First-principles data

PET-OMat-S (machine-learned potential) predicts that SrMgIn<sub>2</sub>Ga<sub>2</sub> (space group P-3m1) has a bulk modulus of 35 GPa.
As measured, C14H10Br2 (P21/c) has a volume of 11.83 Å³/atom (293 K, diffraction). MACE-MPA-0+D3(BJ) (machine-learned potential) gives C<sub>14</sub>H<sub>10</sub>Br<sub>2</sub> (space group P2<sub>1</sub>/c) (remark: doubtful: it relaxed to a cell whose proportions differ from the given one's by over 8%) a volume of 11.6 Å³/atom.
r2SCAN+D3(BJ) gives InAs (space group Fm-3m) (on the lattice of InSb) a density of states within about 0.2 eV of the Fermi level of 0.728 states/eV per atom and a mean Fermi velocity of 7.006 10⁵ m/s.
PET-MAD-S 1.6 (machine-learned potential) gives Al<sub>3</sub>AsSb<sub>2</sub> (space group Cm) (remark: without LO-TO splitting) a highest zone-center phonon frequency of 251 cm-1.